Computed values

[r2SCAN] KSbO3-type Bi3O11Ru3: D_calc = 9.10 g/cc, decomposition energy (negative if stable) = -7 meV/atom, E_coh = 4.59 eV/atom, total density of states (TDOS) at EF = 0.21 per eV per atom [lab value: density = 8.8 g/cm³ (Bi3GaSb2O11 type, directly measured, not X-ray density)]
[r²SCANh] TlPrTe2 [R-3m] (remark: 4f moments left out): magnetic moment per atom = 0.00 μB per atom
[r²SCAN+rVV10] galena (lead sulfide) [#225], (311) face: surface formation energy = 0.48 J/m^2
[HSEsol] CaCl40Tl24Zn7 [#119]: computed electronic band gap = 3.89 eV
[r2SCAN] Cd2OTi4 [#12], (20-3) face: electron work function = 3.71 eV
[r2SCAN] O6Sr2TeZn [#12]: mean atomic volume = 12.6 Å3/atom
[r²SCAN+rVV10] TiSeBr [P21/m], (10-2) surface: electron work function = 4.84 eV
[r2SCAN] Hf5TaC4 [C2/m]: magnetic moment per atom = 0.00 μB per atom
[r2SCAN] Ga3NO3 [#44], (110) face (remark: may be polar): surface formation energy = 1.91 J/m^2
[r2SCAN] Hf15Ti16FeAl16 [P-3m1], no spin: mean atomic volume = 17.8 Å3/atom
[r2SCAN] Au2SrZn4 [#62]: E_form = -0.39 eV/atom
[r2SCAN] HfNTa [#129], point defect P_i: E_bind (single P interstitial) = -2.63 eV, ΔV on adding one P atom = 16.1 Å^3, change in total magnetic moment of the cell on adding one P atom = 0.00 μB
[r2SCAN] Au2Pd5Y [#139]: magnetic moment per atom = 0.00 μB per atom
[r²SCAN+U+rVV10] sodium hexachloromolybdate(III) [#163], (0001) face: E_vac − E_VBM = 7.48 eV
[DD-r²SCANH with spin-orbit coupling] zincospiroffite (O8Te3Zn2): computed electronic band gap = 5.69 eV [lab value: band gap = 3.75 eV (single crystal, optical absorption)]
[r2SCAN] Ta2NiSi2 [C2/m], (001) surface, no spin: surface formation energy = 2.41 J/m^2
[r²SCAN+rVV10] Pd2CuAl4 [P4/mmm]: bulk modulus K = 141 GPa
[r²SCAN+rVV10] InS [P63/mmc]: mean atomic volume = 26.4 Å3/atom [lab value: InS (Pnnm): volume = 23.29 Å³/atom (diffraction)]
[r²SCAN+rVV10] La2Sb4Zn [#115]: E_form = -0.95 eV/atom
[r²SCAN+rVV10] I2Se2V [#12], (100) face: surface formation energy = 0.23 J/m^2
[r2SCAN] B2GeTa4W [#140], (105) face: surface formation energy = 3.15 J/m^2
[r²SCAN+rVV10] indium antimonide-I, (210) face: surface formation energy = 0.66 J/m^2
[r2SCAN] AlC2Zr4 [#63]: weighted surface energy of the Wulff shape = 1.93 J/m^2, Wulff area ratio A_{hkl}/A_total for the dominant form = 41.1 %, flatness of the Wulff construction = 1.02, crystal elongation from the Wulff construction = 1.02, Wulff crystal sphericity = 0.91, formation energy at a particle size of 5 nm = -0.466 eV/atom
[r²SCAN+rVV10] Er2MgS4 [Fd-3m]: mean atomic volume = 23.8 Å3/atom